Computed values

Q: What does PBEsol give for Au₂Ag₇Sn₃ (Amm2, orthorhombic) (remark: doubtful)?
A: The density of states within about 0.4 eV of the Fermi energy is 0.283 states/eV per atom.

Q: What does PBEsol give for ordered Hf₀.₂₅Zr₀.₇₅O₂ (Amm2, orthorhombic) (+1% biaxial strain in (010), no Poisson relaxation)?
A: The calculated E_g is 4.1 eV.

Q: What does r2SCAN give for SnWO5 (Pm) (at 5 GPa)?
A: The a-axis lattice constant is 6.299 Å, the unit-cell edge length b is 3.743 Å, the unit-cell parameter c is 7.357 Å, the crystallographic density D_x is 7.327 g/cm3, the average nearest-neighbour interatomic distance is 1.879 Å and the average nearest-neighbor distance at the 6-coordinate Sn site is 2.046 Å.

Q: What does HSE06@PBE give for CaC₂ (calcium acetylide) (P-1, triclinic) (initialized in form 1 of P-1)?
A: The calculated E_g is 2.7 eV.

Q: What does SCAN give for CaPbSn₂O₆ (P4/mmm, tetragonal)?
A: The calculated direct band gap is 3.241 eV.

Q: What does LAK give for GeHf₂N₄ (Pm, monoclinic)?
A: The calculated E_g is 2.1 eV.

Task: estimate the r2SCAN result for a free-standing 2D crystal of ZrS₂ (zirconium(IV) sulfide).
Answer: conduction band minimum below the vacuum level 5.2 eV

Task: estimate the HSE03 result for Sr₃AsCl₃ (Pm-3m, cubic).
Answer: calculated E_g 2.1 eV

Task: estimate the PBEsol result for ordered Hf₀.₇₅Zr₀.₂₅ (Pmm2, orthorhombic) (under biaxial strain of +1.2% in the (010) plane) (remark: without LO-TO splitting).
Answer: ω_max(Γ) 162 1/cm

Q: What does LDA (VWN) give for CoPtNi₂Si₄ (P2₁/m, monoclinic) (under biaxial strain of -0.8% in the (001) plane)?
A: The density of states within about 0.4 eV of the Fermi energy is 0.309 states/eV per atom.

Q: What does LDA give for NiAgIn2 (C2/m)?
A: The density of states within about 0.4 eV of the Fermi energy is 0.400 states/eV per atom.

Task: estimate the vdW-DF2 result for ordered Ca₀.₅Sr₀.₅O₂ (I422, tetragonal) (-1.5% [001] uniaxial strain) (remark: without LO-TO splitting).
Answer: ω_max(Γ) 741 1/cm

Q: What does PBE give for ordered Ga₀.₅Al₀.₅N (Cm, monoclinic) (under biaxial strain of -1% in the (001) plane)?
A: The volume per atom is 11 Å³ per atom.

Q: What does PBEsol give for LaH₂F (P6/mmm, hexagonal) (-1% [11-20] uniaxial strain)?
A: The calculated direct band gap is 2.340 eV.

Q: What does HSE03 give for MgCd₂Se₃ (P2₁, monoclinic)?
A: The calculated E_g is 2.0 eV.

Task: estimate the r2SCAN result for Au₂BiAlO₄ (P-3m1, trigonal).
Answer: crystallographic density D_x 10.31 g/cm3, average nearest-neighbour interatomic distance 2.068 Å, a-axis lattice constant 3.159 Å, unit-cell parameter c 12.94 Å and average nearest-neighbor distance at the 6-coordinate Al site 2.021 Å

Q: What does r2SCAN give for TaNb2W4Al (P4/mmm)?
A: The a-axis lattice constant is 4.573 Å, the unit-cell parameter c is 6.353 Å, the crystallographic density D_x is 14.12 g/cm3 and the average nearest-neighbour interatomic distance is 2.775 Å.

Q: What does PBE+D3(BJ) give for HfTi4Se10 (P-3m1) (at 6 GPa)?
A: The volume per atom is 19 Å³ per atom.

Q: What does revPBE give for RuPd₂Ni₃Si₃ (Amm2, orthorhombic)?
A: The formation energy is -0.5 eV atom⁻¹.

Q: What does PBE0@PBE give for ordered MoSe₀.₅Te₁.₅ (P-6m2, hexagonal) (under biaxial strain of +1% in the (0001) plane)?
A: The calculated E_g is 1.3 eV.

Task: estimate the PBE result for SrSc₂TiO₆ (R32, rhombohedral).
Answer: calculated E_g 2.2 eV

Q: What does LDA give for Li₂TaNbO₆ (R3, rhombohedral) (under biaxial strain of +1.6% in the (0001) plane)?
A: The directional harmonic mean hole mass ⟨1/m_h*⟩⁻¹ is 2.184 m_e.

Task: estimate the r2SCAN result for rock-salt lanthanum arsenide (under biaxial strain of -3% in the (001) plane).
Answer: volume per atom 28 Å³ per atom
In experiments on unstrained LaAs (Fm-3m), the volume is 29.09 Å³/atom (diffraction).

Task: estimate the PBE+U result for Cs2RbMn2F7 (I4/mmm).
Answer: total magnetic moment per atom 0.0 μB/atom

Q: What does PBEsol give for a free-standing 2D crystal of SnBiSbTe₄ (-1.5% equibiaxial in-plane strain) (remark: without LO-TO splitting)?
A: The ω_max(Γ) is 171 1/cm.

Task: estimate the PBE result for rock-salt potassium bromide (under an applied pressure of 4 GPa).
Answer: directional harmonic mean hole mass ⟨1/m_h*⟩⁻¹ 1.080 m_e

Task: estimate the PBE result for ordered Ta₀.₅Nb₀.₅N (P3m1, trigonal).
Answer: density of states within about 0.2 eV of the Fermi energy 0.255 states/eV per atom and Fermi velocity averaged over the Fermi surface 3.249 10⁵ m/s

Q: What does PBEsol give for rock-salt LiCl (Fm-3m) (-0.8% uniaxial strain along [001])?
A: The lowest ω_opt(Γ) (< 0 if imaginary) is 203.5 1/cm, the average high-frequency dielectric constant is 3.087, the directionally averaged long-wavelength refractive index is 1.757 and the birefringence Δn (n_e − n_o) is -0.003.
Measurements on unstrained LiCl (Fm-3m) find a refractive index of 1.662 (at 589 nm, 298 K). Measurements on unstrained LiCl (NaCl type, Fm-3m) find an electronic permittivity of 2.7 (infrared reflectivity oscillator fit).

Q: What does revPBE give for ZrNbCN (P4mm, tetragonal)?
A: The density of states within about 0.4 eV of the Fermi energy is 0.380 states/eV per atom.

Q: What does revPBE give for Ta2VMn (P2/m)?
A: The density of states within about 0.2 eV of the Fermi energy is 0.995 states/eV per atom and the Fermi velocity averaged over the Fermi surface is 3.712 10⁵ m/s.

Q: What does r2SCAN give for Mg₁₄SiPb (Amm2, orthorhombic)?
A: The density of states within about 0.4 eV of the Fermi energy is 0.381 states/eV per atom.

Task: estimate the PBEsol result for ordered CsCl₀.₅Br₀.₅ (P4/mmm, tetragonal) (+3.6% biaxial strain in (001), no Poisson relaxation).
Answer: average nearest-neighbour interatomic distance 3.667 Å, d_min(Cs–first shell) 3.648 Å and d_max from Cs to its first coordination shell 4.303 Å